DFT results

Pb₂NbO₂(SeO₃)₂Cl (space group No. 4) by DFT-HSE06 -> theoretical min. direct gap 3.81 eV
Tl2S (space group R3) by r2SCAN+D4 -> theoretical min. direct gap 1.33 eV; vs experiment: band gap 1.12 eV (anti-CdI2-type superstructure, optical absorption)
BaTi₄O₉ (space group No. 59) by HSE06+D3 -> theoretical min. direct gap 4.81 eV
BaMn₂As₂ (space group No. 139) by RPBE -> theoretical min. direct gap 0.43 eV